compound & space group & system & functional & remark & result & measured \\
\hline
CsFeO2 & I-4 & - & r2SCAN+U & - & atomic volume 19.0 Å³/atom & - \\
Be18Co2Cr2Mo & Fd-3m, #227 & nonmagnetic calculation & r2SCAN meta-GGA & - & crystal density 3.87 g cm⁻³; cohesive energy 3.97 eV atom⁻¹; electronic density of states at the Fermi level N(E_F) 0.722 per eV per atom & - \\
LuNa3F6 & R-3, #148 & - & r2SCAN meta-GGA & - & net magnetic moment μ 0.00 μ_B/atom & - \\
TaTiBa2O6 & Fm-3m, #225 & - & r2SCAN meta-GGA & the magnetic order is undecided & net magnetic moment μ 0.07 μ_B/atom & - \\
2H-niobium(IV) sulfide & - & - & r2SCAN+rVV10 & - & crystal density 4.44 g cm⁻³; electronic density of states at the Fermi level N(E_F) 0.47 per eV per atom & density 4.41 g/cm³ (hexagonal) \\
cubic perovskite Pd3YB & - & (100) surface plane & r2SCAN meta-GGA & perhaps lowered by a distortion & surface energy 1.30 J m-2 & - \\
Sc2HgS4 & Fd-3m, #227 & - & r2SCAN+rVV10 & - & E_f -1.66 eV atom⁻¹ & - \\
half-Heusler BiRhZr & - & - & r2SCAN meta-GGA & - & crystal density 10.19 g cm⁻³; E_hull (compound itself excluded from the hull) -235 meV atom⁻¹; cohesive energy 5.31 eV atom⁻¹ & - \\
RuMgGe & Pnma, #62 & nonmagnetic calculation & r2SCAN meta-GGA & - & atomic volume 16.3 Å³/atom & - \\
germanium(II) fluoride & Pnma, #62 & - & r2SCAN+rVV10 & - & atomic volume 15.1 Å³/atom & GeF2 (P212121): volume 16.73 Å³/atom (diffraction) \\
PbEu3Te4 & Pmmm & - & r2SCAN+U, with Eu²⁺ and U = 5 eV & - & lowest empty 4f level in r2SCAN+U 9.5 eV; highest filled 4f level in r2SCAN+U -0.8 eV & - \\
Ni5Cu4O9 & C2/m, #12 & - & r2SCAN meta-GGA & - & crystal density 6.75 g cm⁻³; E_hull (compound itself excluded from the hull) 21 meV atom⁻¹; cohesive energy 4.54 eV atom⁻¹ & - \\
InYCl4 & P2/c, #13 & - & G0W0 from r2SCAN & - & computed minimum direct gap minus fundamental gap from G0W0, excluding exciton binding 0.14 eV & - \\
NaCsO & R-3m, #166 & - & rev-vdW-DF2 & - & crystal density 4.08 g cm⁻³; E_hull (compound itself excluded from the hull) 13 meV atom⁻¹ & - \\
Ti2MnO4 & I41/a, #88 & - & r2SCAN+U & - & crystal density 4.38 g cm⁻³ & Ti2MnO4 (spinel, Fd-3m): density 4.37 g/cm³ (pycnometry) \\
V3Ac2Na2O10 & I4/mmm, #139 & - & r2SCAN+U & - & largest atomic magnetic moment 0.75 μ_B; saturation magnetic polarisation J_s 0.00 T; energy of the lowest non-ferromagnetic order relative to the ferromagnetic state -51 meV per magnetic atom & - \\
Pb5Mg2Te2I10 & P-3m1 & - & r2SCAN+rVV10 & - & atomic volume 38.2 Å³/atom & - \\
GaInMnS4 & P3m1, #156 & - & r2SCAN meta-GGA & - & net magnetic moment μ 0.00 μ_B/atom & - \\
Ti2O2F & C2/c, #15 & - & r2SCAN+U & - & computed band-gap energy 1.21 eV & - \\
ZnFeLiP2 & Pccm, #49 & - & r2SCAN meta-GGA & - & net magnetic moment μ 0.00 μ_B/atom & - \\
KOH·4H2O & Amm2, #38 & nonmagnetic calculation & r2SCAN+rVV10 & - & E_f -1.16 eV atom⁻¹ & - \\
Ca3SrB16O28 & Pm, #6 & - & r2SCAN meta-GGA & - & E_f -2.80 eV atom⁻¹ & - \\
double perovskite strontium aluminum tantalate & Fm-3m, #225 & - & DD-r2SCANH with spin-orbit coupling & - & smallest vertical gap relative to the band gap E_g, both from DD-r2SCANH 0.00 eV & - \\
Zn2CoTi3Zr3 & P-62m, #189 & - & GGA-PBE & - & atomic volume 17.9 Å³/atom & - \\
Pt2FeLi & P4/mmm, #123 & - & r2SCAN meta-GGA & - & net magnetic moment μ 0.00 μ_B/atom & - \\
BiTbF6 & Fm-3m, #225 & - & r2SCAN meta-GGA & 4f moments left out & net magnetic moment μ 0.00 μ_B/atom & - \\
TiCr2O6 & P42/mnm, #136 & - & r2SCAN+U & - & largest atomic magnetic moment 1.88 μ_B; saturation magnetic polarisation J_s 0.53 T; modulus of the electron spin polarization P(E_F) 100 %; energy of the lowest non-ferromagnetic order relative to the ferromagnetic state 52 meV per magnetic atom & - \\
UAcRb2Se4 & R-3m, #166 & - & GGA-PBE & - & net magnetic moment μ 0.38 μ_B/atom & - \\
palladium(IV) oxide & P63mc, #186 & - & optB86b-vdW & - & atomic volume 11.6 Å³/atom & - \\
scandium(I) chloride & R-3m, #166 & - & r2SCAN meta-GGA & - & atomic volume 23.8 Å³/atom & - \\
low quartz (silicon(IV) oxide) & - & - & r2SCAN meta-GGA & - & E_f -3.02 eV atom⁻¹ & formation enthalpy -910.86 kJ/mol (low quartz, 298.15 K, fluorine combustion calorimetry) \\
Lu2RaO4 & Cmcm, #63 & - & r2SCAN meta-GGA & - & high-frequency dielectric constant ε_∞ (r2SCAN) 4.14 & - \\